Computed values

MoMnIrGe (F-43m); r2SCAN meta-GGA (remark: doubtful); density of states within about 0.2 eV of the Fermi level 0.313 states/eV per atom; mean Fermi velocity 3.216 10⁵ m/s; spin polarisation near the Fermi level 80.20 %; shear modulus (Hill average) 97.18 GPa; Young's modulus (Hill average) 253.2 GPa; elastic constant C11 317.7 GPa
Ti3MoAl2 (P4/mmm); revTPSS; density of states within about 0.2 eV of the Fermi level 0.661 states/eV per atom
TaMoCo$_{3}$Al$_{3}$ (Pmm2, no. 25); DFT-LDA; density of states within about 0.2 eV of the Fermi level 1.015 states/eV per atom; spin polarisation near the Fermi level -23.57 %; largest spin moment on one atom 1.066 μB
Co$_{7}$Sn (Fm-3m, no. 225); BEEF-vdW; density of states within about 0.2 eV of the Fermi level 1.329 states/eV per atom; spin polarisation near the Fermi level -72.53 %; largest spin moment on one atom 1.801 μB
Au4Ga3Bi3 (P3m1); HSE06 hybrid DFT; density of states within about 0.2 eV of the Fermi level 0.340 states/eV per atom
NbS (I4$_{1}$md, no. 109); M11-L; density of states within about 0.2 eV of the Fermi level 0.608 states/eV per atom; mean Fermi velocity 4.132 10⁵ m/s
TiTeSe$_{2}$ (Pm, no. 6), +3.6% strain along [100], no Poisson relaxation; r²SCAN+D3(BJ) (remark: doubtful: the average over energy may be far from the value at the Fermi level itself, and can even change the other way); density of states within about 0.2 eV of the Fermi level 0.184 states/eV per atom
Pd$_{7}$PbP$_{2}$ (I4/mmm, no. 139), biaxial ε$_{∥}$ = +1.2%, (001) plane; DFT (PBEsol) (remark: doubtful); density of states within about 0.2 eV of the Fermi level 0.439 states/eV per atom
HfMoWN$_{3}$ (Imm2, no. 44), at 7.5 gigapascals; SOGGA; density of states within about 0.2 eV of the Fermi level 0.514 states/eV per atom
MnCo$_{3}$ (P-6m2, no. 187); r²SCAN+SOC; density of states within about 0.2 eV of the Fermi level 0.874 states/eV per atom; largest spin moment on one atom 2.884 μB; largest orbital moment on one atom, in size 0.077 μB [measured: Co0.75Mn0.25 (alloy, Fm-3m): ordered moment 0.6 μB (for Co, average moment)]
Ti$_{3}$CoPt$_{2}$Si$_{3}$ (P3m1, no. 156); OFR2; density of states within about 0.2 eV of the Fermi level 0.546 states/eV per atom
Fe$_{2}$NiAl$_{3}$ (P4/mmm, no. 123); TM; density of states within about 0.2 eV of the Fermi level 0.774 states/eV per atom; spin polarisation near the Fermi level -58.72 %; largest spin moment on one atom 0.456 μB
CrSn$_{2}$ (P6$_{2}$22, no. 180), biaxial ε$_{∥}$ = +1.5%, (0001) plane; r2SCAN meta-GGA; density of states within about 0.2 eV of the Fermi level 0.596 states/eV per atom; spin polarisation near the Fermi level 0.75 %; largest spin moment on one atom 3.936 μB
MnB$_{4}$ (Immm, no. 71), biaxial ε$_{∥}$ = +0.5%, (001) plane; OFR2; density of states within about 0.2 eV of the Fermi level 0.120 states/eV per atom; spin polarisation near the Fermi level -20.79 %; largest spin moment on one atom 0.624 μB
Cr$_{2}$PdB$_{2}$ (Immm, no. 71); DFT (PBEsol) (remark: not the ground state; doubtful); density of states within about 0.2 eV of the Fermi level 0.664 states/eV per atom
TaPt$_{3}$ (Pm-3m, no. 221), +2% (110) biaxial strain, out-of-plane dimension fixed; WC; density of states within about 0.2 eV of the Fermi level 1.332 states/eV per atom; mean Fermi velocity 2.415 10⁵ m/s; energy relative to the unstrained cell 23.66 meV/atom; mean in-plane stress, positive in tension 11.27 GPa